- orthorhombic Ca2Fe2O5 in Pbam: r2SCAN+U B_0 129 GPa
- rock-salt SrS in Fm-3m: r2SCAN+rVV10 B_0 54 GPa [observed: bulk modulus = 58 GPa (powder)]
- orthorhombic AlAu5Pd6 in Immm: r2SCAN B_0 165 GPa
- rhombohedral AgCa4Pt3 in R-3m: r2SCAN B_0 68 GPa
- Pd3V2S8 in P-3m1: r2SCAN+rVV10 B_0 21 GPa
- trigonal As2K2S6Zr in P-3: r2SCAN+rVV10 B_0 36 GPa
- YNi4Zn8 in I4/mmm: r2SCAN B_0 126 GPa
- tetragonal Al2LiN4P in I-42m: r2SCAN B_0 188 GPa